Computed values

HfSe4Zr, freestanding sheet
functional: PBE
lattice constant a: 3.788 Å
lattice constant b: 6.550 Å
mean distance to the nearest neighbour: 2.688 Å
height between the outermost atoms: 3.161 Å
shortest distance from Zr to its first shell of neighbours: 2.704 Å
longest distance from Zr to its first shell of neighbours: 2.706 Å

cobalt triphosphide skutterudite
functional: WC
remark: doubtful
density of states within about 0.4 eV of the Fermi level: 0.054 states/eV per atom

Cu6InSn (P4/mmm), +1% (001) biaxial strain
functional: PBE
remark: doubtful
energy relative to the unstrained cell: 1.370 meV/atom

O6Sr2TiZr (I4/m)
functional: PBEsol
lattice constant a: 5.610 Å
lattice constant c: 8.077 Å
density: 5.361 g/cm³
mean distance to the nearest neighbour: 2.096 Å

CoGeLi2O4 (P2/m), uniaxially strained by +2% along [010]
functional: rigid-ion Morse (force field)
energy relative to the unstrained cell: 3.182 meV/atom
uniaxial stress, positive in tension: 5.583 GPa

Cr5Si6Sr5 (Cm), constrained to the Sr5Mo5Si6 lattice
functional: PBEsol
remark: doubtful
density of states within about 0.4 eV of the Fermi level: 0.604 states/eV per atom
spin polarisation near the Fermi level: 10.34 %
largest spin moment on one atom: 2.075 μB

FeRuTa2 (P4/mmm)
functional: RPBE
remark: doubtful: it includes the strain energy of another functional's geometry
formation energy: -0.22 eV per atom

LaTaO4 (Cmc21), -2.4% biaxial strain in the (001) plane
functional: PBE
lattice constant a: 3.877 Å
lattice constant b: 14.63 Å
lattice constant c: 5.809 Å
density: 7.737 g/cm³
mean distance to the nearest neighbour: 2.025 Å
shortest distance from Ta to its first shell of neighbours: 1.900 Å
expt.: LaTaO4 (Cmc21): a = 3.948, b = 14.688, c = 5.679 Å (diffraction, on the paper's own axes)

cubic gallium monophosphide
functional: PBEsol
computed smallest direct gap: 1.664 eV
expt.: smallest direct gap 2.78 eV (E0 end point of the alloy series)

Al2GaN4Sc (P-42m)
functional: PBEsol
electron effective mass: 0.31 electron masses

YSc3GaN5 (R3m)
functional: PBEsol
formation energy: -1.62 eV per atom

SrZrO3 (strontium zirconium trioxide) (Pm-3m), at 5 gigapascals
functional: PBEsol
bulk modulus: 186 GPa
expt.: SrZrO3 (Pnma) at ambient pressure: bulk modulus 157 GPa (powder, quoted from McKnight et al. and Knight and Bull)

Sn3Ti5 (P6_3/mcm), +2.4% (0001) biaxial strain
functional: LDA
density of states within about 0.4 eV of the Fermi level: 1.015 states/eV per atom

trigonal Te (P3121), +1% biaxial strain in the (0001) plane, other dimensions held
functional: PBEsol
remark: without LO-TO splitting
highest zone-center phonon: 126 cm⁻¹
expt.: unstrained Te (trigonal, P3121): highest zone-centre phonon 140 cm⁻¹ (300 K, Raman scattering)

Bi3S2Sb3Se4 (P3m1), at 1.5 gigapascals
functional: LDA
computed band gap: 0.00 eV

Ag8KY (C2/m), -3% (001) biaxial strain
functional: PBE
remark: doubtful
energy relative to the unstrained cell: 3.987 meV/atom